compound, space group, case, lab value, method, remark, result
Ga2PAs, P3m1, +2.25% shear strain between [11-20] and [1-100], "unstrained Ga2PAs (alloy, F-43m): band gap = 2.0 eV (300 K)", HSE06 hybrid DFT, -, computed energy gap 1.50 eV
GeSi3C4, P-4m2, +3% uniaxial strain along [001], -, GGA-PBEsol, -, static dielectric constant ε0 10.7
Pb₂CdTeO₆, #225, -, -, mBEEF, -, conduction-band effective mass 0.36 m₀
Sn₂Ge₃SeTe₄, #160, (112̄0) in-plane biaxial strain of -2.4%, -, rVV10, without LO-TO splitting, highest optical phonon frequency at Γ 164 cm^-1
Ga₂AlPAs₂, #8, -, -, GGA-PBEsol, without LO-TO splitting, highest optical phonon frequency at Γ 415 cm^-1
CsRbK₂Cd₄As₄, #12, -, -, PET-OMAD-S (machine-learned potential), -, K0 28 GPa
Pd₇Sn, #225, -, -, GFN1-xTB (tight binding), -, K0 167 GPa
Ce₂N₂S, #164, -, -, GGA-PBEsol, -, computed Eg^dir 1.100 eV